DFT results

Formula & Symmetry & Case & Functional & Remark & Highest zone-center phonon [cm-1] & observed \\
\hline
RuGa2 & Fddd & -1% biaxial strain in the (100) plane & r²SCAN & without LO-TO splitting & 303 & - \\
HgCd3ZnTe5 & R3m & - & PET-OMat-S (machine-learned potential) & without LO-TO splitting & 171 & - \\
half-Heusler HfIrBi & - & - & LDA & without LO-TO splitting & 162 & - \\
In4GaAs5 & I-4 & - & PBEsol & without LO-TO splitting & 240 & In0.8Ga0.2As (alloy, F-43m): highest zone-centre phonon 250 cm⁻¹ (far-infrared reflectivity) \\
elpasolite K2NaCuF6 & - & - & SevenNet-0 (machine-learned potential) & without LO-TO splitting & 459 & - \\
cubic cuprous nitride & - & (001) plane strained biaxially by +1.5% & PBEsol & without LO-TO splitting & 702 & Cu3N (cubic anti-ReO3, Pm-3m): highest zone-centre phonon 629.1 cm⁻¹ (film, FTIR reflectivity and transmissivity) \\
Mn2GeS4 & I-42m & - & r²SCAN & doubtful: it relaxed to a cell whose proportions differ from the given one's by over 8%; without LO-TO splitting & 381 & - \\
V4Rh & C2/m & - & MACE-MPA-0 (machine-learned potential) & without LO-TO splitting & 264 & - \\